Calculated properties

With DFT-PBEsol, we obtain for PbHfO₃ (No. 161) a unit-cell edge length a of 5.818 Å, a unit-cell parameter c of 14.35 Å, a calculated density of 10.27 g/cm3 and a mean nearest-neighbour (NN) spacing of 2.142 Å.

With DFT-HSE06, we obtain for La₄Ni₃PtO₁₀ (No. 2) (biaxial ε_∥ = -1%, (001) plane) a unit-cell edge length a of 5.526 Å, a unit-cell edge length b of 5.557 Å, a unit-cell parameter c of 7.676 Å, a calculated density of 7.719 g/cm3, a mean nearest-neighbour (NN) spacing of 2.038 Å and a d_min(Ni–first shell) of 1.855 Å.

Calculations on SiO₂ (No. 9) (biaxial ε_∥ = -0.75%, (001) plane) with DFT-HSE06 yield a unit-cell edge length a of 5.061 Å, a unit-cell edge length b of 8.711 Å, a unit-cell parameter c of 8.393 Å, a calculated density of 2.158 g/cm3, a mean nearest-neighbour (NN) spacing of 1.605 Å and a d_min(O–first shell) of 1.602 Å. Experiment gives SiO2 (Cc) a = 18.49, b = 4.991 Å (single crystal, single-crystal X-ray diffraction, on the paper's own axes). Experiment gives unstrained SiO2 (tridymite (monoclinic), Cc) a density of 2.27 g/cm³.

With r²SCAN+D3(BJ), we obtain for C₂₂H₁₂S₄ (No. 2) a unit-cell edge length a of 5.900 Å, a unit-cell edge length b of 7.768 Å, a unit-cell parameter c of 18.07 Å, a calculated density of 1.645 g/cm3 and a mean nearest-neighbour (NN) spacing of 1.232 Å. As measured, it has a = 5.929, b = 7.85, c = 18.07 Å (single crystal, 93.2 K, single-crystal X-ray diffraction, on the paper's own axes).